## Pb4SSe2Te (space group Cm)
MACE-MPA-0 (machine-learned potential) results
lowest optical phonon at the zone centre (negative if imaginary): 19.02 cm⁻¹

## TiFeCl6, sheet
DFT (PBEsol) results
mean distance to the nearest neighbour: 2.360 Å
height between the outermost atoms: 2.741 Å
lattice constant a: 6.005 Å
mean distance from the Ti site to its 6 nearest neighbours: 2.353 Å

## In2GaAl3N6 (space group P3m1)
DFT (r2SCAN) results
electron effective mass: 0.20 electron masses

## NdNiO3 (space group Pm-3m), at a pressure of 3 GPa
rSCAN results
density of states within about 0.2 eV of the Fermi level: 1.438 states/eV per atom
spin polarisation near the Fermi level: 90.55 %
largest spin moment on one atom: 2.756 μB
experiment: NdNiO3 (perovskite, Pnma) at ambient pressure: ordered moment = 0.8 μB (for Nd, 0.2 K, small-moment Nd site)

## alpha-Ge3N4
MACE-MPA-0 (machine-learned potential) results
volume: 12.8 Å³ per atom

## SnGe2S2O4 (space group P1)
DFT (r2SCAN) results
lattice constant a: 4.961 Å
lattice constant b: 5.909 Å
lattice constant c: 5.997 Å
density: 4.049 g/cm³
mean distance to the nearest neighbour: 1.871 Å

## fcc Ta
optB88-vdW results
density of states within about 0.2 eV of the Fermi level: 1.232 states/eV per atom
mean Fermi velocity: 5.609 10⁵ m/s
energy relative to the bcc structure: 255.7 meV/atom

## VPdSi (space group P-62m)
PET-OMat-S (machine-learned potential) results
remark: not the ground state
elastic constant C44: 103.2 GPa
Poisson's ratio (Hill average): 0.307
longitudinal speed of sound in a polycrystal: 5.896 km/s
transverse speed of sound in a polycrystal: 3.112 km/s
elastic Debye temperature: 426.6 K

## defect chalcopyrite CdGa2Se4, (001) plane strained biaxially by -3%
rSCAN results
hole mass (harmonic mean over directions): 0.331 m_e

## Sc2InGaO6 (space group Cm)
mBJ results
hole mass (harmonic mean over directions): 2.748 m_e

## PbBiGaTe4 (space group I-4m2)
DFT (PBEsol) results
volume: 33.1 Å³ per atom

## Ta3Ge2Si4 (space group C2), uniaxial strain ε = +1% along [100]
DFT (PBE) results
density of states within about 0.2 eV of the Fermi level: 0.375 states/eV per atom
energy relative to the unstrained cell: 1.355 meV/atom
uniaxial stress, positive in tension: 2.928 GPa

## Pb2ScNbO6 (space group P4/mmm)
DFT (PBE) results
remark: doubtful
electron effective mass: 0.44 electron masses

## ordered Cs0.5Rb0.5Au (space group Fm-3m)
r2SCAN+rVV10 results
Poisson's ratio (Hill average): 0.283
longitudinal speed of sound in a polycrystal: 2.012 km/s
transverse speed of sound in a polycrystal: 1.106 km/s
elastic Debye temperature: 112.0 K

## ZrTaTi2Si4 (space group Pmmm)
DFT (PBE) results
volume: 16.0 Å³ per atom

## h-BN (space group P6_3/mmc), uniaxial strain ε = +0.8% along [11-20]
DFT-LDA results
energy relative to the unstrained cell: 1.488 meV/atom
uniaxial stress, positive in tension: 6.943 GPa

## WTiAl10 (space group P312), uniaxial strain ε = -2% along [0001]
DFT (PBE) results
remark: doubtful
density of states within about 0.4 eV of the Fermi level: 0.469 states/eV per atom

## ZrTi2VSi4 (space group Pmm2), at a pressure of 4 GPa
DFT-LDA results
volume: 14.3 Å³ per atom

## ordered Sn1.5Ge1.5P4 (space group R-3m)
DFT (PBEsol) results
remark: doubtful: it includes the strain energy of another functional's geometry
formation energy: 0.24 eV per atom

## Eu2Mn5B4 (space group Fmmm)
PBE+U results
volume: 13.2 Å³ per atom

## CaCu5-type LaCo5, uniaxial strain ε = -1% along [1-100]
DFT (PBEsol) results
volume: 13.7 Å³ per atom
experiment: unstrained LaCo5 (P6/mmm): volume = 14.96 Å³/atom (diffraction)

## GaBAsSb (space group Pmm2)
DFT (PBEsol) results
volume: 20.3 Å³ per atom

## ordered GaTe0.5Se0.5 (space group R-3m), (11-20) plane strained biaxially by +2%
DFT (PBEsol) results
lattice constant c: 19.92 Å
density: 6.322 g/cm³
mean distance to the nearest neighbour: 2.786 Å
shortest distance from Te to its first shell of neighbours: 2.882 Å
longest distance from Te to its first shell of neighbours: 2.916 Å
strain normal to the (11-20) plane: -1.569 %

## Na2H2OSe (space group Pm)
PBE+D3(BJ) results
remark: doubtful
hole mass (harmonic mean over directions): 0.962 m_e

## TiPtAl2 (space group Fm-3m), uniaxial strain ε = +1% along [110]
CHGNet 0.3.0 (machine-learned potential) results
volume: 14.8 Å³ per atom

## HfWTi2Si4 (space group Pm), +1% biaxial strain in the (010) plane
DFT (r2SCAN) results
density of states within about 0.2 eV of the Fermi level: 0.474 states/eV per atom
energy relative to the unstrained cell: 2.459 meV/atom
mean in-plane stress, positive in tension: 2.670 GPa

## CdS (space group P63mc), at 1.5 GPa
DFT (PBE) results
remark: doubtful
static dielectric constant: 9.8
experiment: CdS (hexagonal, P63mc) at ambient pressure: static permittivity = 9.1 (298 K)

## Ti6NbN7 (space group R-3m), at a pressure of 9 GPa
DFT (PBE) results
volume: 9.5 Å³ per atom

## NaLaHfTiO6 (space group F-43m)
DFT (r2SCAN) results
formation energy: -3.43 eV per atom

## ordered Ga0.5Al1.5O3 (space group Cm), ε = +1.6% along [001], all other strain components zero
DFT (PBEsol) results
calculated band gap: 3.65 eV
experiment: Ga0.5Al1.5O3 (alloy, R-3c): band gap = 7.88 eV (film, XPS energy-loss onset)

## Ni2Bi3 (space group P-3m1)
DFT (PBEsol) results
density of states within about 0.2 eV of the Fermi level: 0.654 states/eV per atom

## Ba2SnTiO6 (space group P4/mmm), shear strain of +4.5% between the [100] and [001] directions
PBEsol0 results
calculated band gap: 4.26 eV